DFT results

| compound | space group | case | method | remark | result | lab value |
|---|---|---|---|---|---|---|
| FeCuRb2Cl6 | #164 | - | r2SCAN+rVV10 | - | computed electronic band gap 0.08 eV | - |
| AlNaSi | #129 | - | r2SCAN+rVV10 | - | enthalpy of formation -0.14 eV per atom | - |
| CrFeCs2S4 | #12 | - | r2SCAN+rVV10 | - | mean atomic volume 28.6 Å^3/atom | - |
| Mn6YGe6 | #191 | - | DFT-r2SCAN | - | enthalpy of formation -0.28 eV per atom | - |
| RbRaBr3 | Pnma | - | DFT-r2SCAN | - | mean atomic volume 39.2 Å^3/atom | - |
| AlP | #173 | spin-unpolarized | DFT-r2SCAN | - | mean atomic volume 23.7 Å^3/atom | - |
| CuGeI3 | #156 | - | r2SCAN+D4 | - | exfoliation energy 13.3 meV/Å^2 | - |
| Sc2BrCl2 | #12 | - | HSEsol | - | net spin moment 0.00 Bohr magnetons per atom | - |
| Sn2Cs2O3 | #199 | - | DFT-PBE | - | mean atomic volume 27.4 Å^3/atom | Sn2Cs2O3 (Pnma): volume 26.63 Å³/atom (diffraction) |
| Ti2Co4TlIn | R-3m | - | DFT-r2SCAN | - | highest magnetic moment on any atom 1.44 μB; saturation magnetisation μ_0M_s 0.00 T; absolute DOS spin polarization at EF 0.0 %; energy advantage of parallel spin alignment over the best alternative arrangement -75 meV per magnetic atom | - |
| CoCr4As4 | #87 | - | DFT-PBEsol | - | mean atomic volume 13.7 Å^3/atom | - |
| Fe2Mn4ZnO7 | #12 | element: Fe | DFT-r2SCAN | - | range of ⁵⁷Fe Mössbauer isomer shifts across sites 0.00 mm/s; ΔEQ(⁵⁷Fe) 2.46 mm/s | - |
| Ga5Dy7Ba18O36 | #150 | - | DFT-HSE06 | 4f moments left out | net spin moment 0.00 Bohr magnetons per atom | - |
| SbAsF8 | #1 | - | rev-vdW-DF2 | - | mean atomic volume 16.3 Å^3/atom | SbAsF8 (P21/m): volume 15.48 Å³/atom (diffraction) |
| PtIBr | P21/c | - | r2SCAN+D4 | - | computed electronic band gap 1.47 eV | - |
| ullmannite-type IrBiSe | - | - | DFT-r2SCAN | - | enthalpy of formation -0.32 eV per atom | - |